Computed values

compound; symmetry; case; method; result; lab value
dehydroxylated pyrophyllite (Al2Si4O11); -; -; HSE06+D3; "lattice constant a 5.187 Å; lattice constant b 5.188 Å; lattice constant c 9.562 Å; density 2.561 g/cm³; mean distance to the nearest neighbour 1.626 Å"; a = 5.191 Å (powder X-ray diffraction, on the paper's own axes)
NbPtAg3Pd; Pm; Amm2 order; DFT (r2SCAN); "lattice constant a 3.815 Å; lattice constant b 3.980 Å; lattice constant c 6.779 Å; density 12.07 g/cm³; mean distance to the nearest neighbour 2.747 Å"; -
TiNi3SiGe; #187; -; DFT (r2SCAN); "lattice constant a 4.148 Å; lattice constant c 5.009 Å; density 7.223 g/cm³; mean distance to the nearest neighbour 2.412 Å; shortest distance from Ge to its first shell of neighbours 2.395 Å; longest distance from Ge to its first shell of neighbours 2.716 Å"; -
D022 VAl3; -; -; DFT (r2SCAN); "lattice constant a 3.742 Å; lattice constant c 8.236 Å; density 3.798 g/cm³; mean distance to the nearest neighbour 2.646 Å; shortest distance from V to its first shell of neighbours 2.646 Å; longest distance from V to its first shell of neighbours 2.782 Å"; a = 3.78, c = 8.321 Å (D022)